{"formula": "Y2Sn2O5Se2", "sg": "I4/mmm", "case": "at 4 GPa", "xc": "HSE06", "theoretical band gap [eV]": 1.05}
{"formula": "FeO6Pb2Ta", "sg": "C2/m, No. 12", "xc": "PBE", "remark": "doubtful", "direction-averaged hole mass m_h (harmonic mean) [m0]": 0.800}
{"formula": "AgInNa2O2", "sg": "I4mm, No. 107", "xc": "MACE-MPA-0+D3(BJ) (machine-learned potential)", "elastic stiffness constant C44 [GPa]": 0.70, "VRH Poisson's ratio": 0.405, "v_L (polycrystal) [km s⁻¹]": 3.249, "transverse acoustic velocity v_T in polycrystalline form [km s⁻¹]": 1.299, "elastic-constant Debye temperature T_D [K]": 171.3}
{"formula": "Y2Al2GeSi", "sg": "Amm2", "xc": "r²SCAN", "electronic density of states near the Fermi level (within about 0.2 eV) [states/eV per atom]": 0.251}
{"formula": "AlGdO3", "sg": "R-3c, No. 167", "case": "uniaxial strain ε = +1% along [1-100]", "xc": "PBE", "remark": "doubtful: the cells may differ in a second way, such as a distortion that only some of them made, so their differences needn't come from the stated change", "average transverse strain [%]": -0.138}
{"formula": "Co5FeMnPt", "sg": "Pmmm, No. 47", "case": "uniaxial strain ε = -1.2% along [001]", "xc": "BLYP", "electronic density of states near the Fermi level (within about 0.2 eV) [states/eV per atom]": 1.505, "spin polarization near the Fermi level [%]": -3.52, "highest spin magnetic moment among all atomic sites [Bohr magnetons]": 2.498}
{"formula": "ordered W0.5Mo0.5N", "sg": "Pmm2, No. 25", "xc": "LDA", "electronic density of states near the Fermi level (within about 0.2 eV) [states/eV per atom]": 0.502, "mean Fermi velocity ⟨v_F⟩ [10⁵ m/s]": 5.707}
{"formula": "AgAu2InSn2", "sg": "Immm, No. 71", "case": "same cell size and shape as InCuAu2Sn2", "xc": "PBEsol", "nearest-neighbor distance averaged over all atoms [Å]": 2.806, "average Ag-site bond length (8 nearest neighbors) [Å]": 2.786}
{"formula": "Pd2Si", "sg": "P6_3/mmc, No. 194", "case": "pressurized to 4.5 GPa", "experiment": "Pd2Si (P-62m) at ambient pressure: volume 13.94 Å³/atom (diffraction)", "xc": "r²SCAN", "V/N [Å3/atom]": 13.8}
{"formula": "Ta", "sg": "Fm-3m", "experiment": "Ta (Im-3m): density 16600 kg/m³ (at STP)", "xc": "PBE", "density ρ [g/cm^3]": 15.94, "nearest-neighbor distance averaged over all atoms [Å]": 2.987, "unit cell dimension a [Å]": 4.224, "average Ta-site bond length (12 nearest neighbors) [Å]": 2.987}
{"formula": "AlCo2Fe", "sg": "Cmmm, No. 65", "case": "Cmmm-type order, 50% pairs of dissimilar atoms", "experiment": "CoFe0.5Al0.5 (Pm-3m): ordered moment 2.68 μB (film, 10 nm, for Fe, 300 K, XMCD sum rules)", "xc": "PBE", "electronic density of states near the Fermi level (within about 0.4 eV) [states/eV per atom]": 0.483, "spin polarization near the Fermi level [%]": -0.33, "highest spin magnetic moment among all atomic sites [Bohr magnetons]": 2.736}
{"formula": "CrN2Ti", "sg": "P4/mmm, No. 123", "xc": "MACE-MPA-0 (machine-learned potential)", "lowest zone-center optical phonon frequency (negative if imaginary) [1/cm]": 91.95}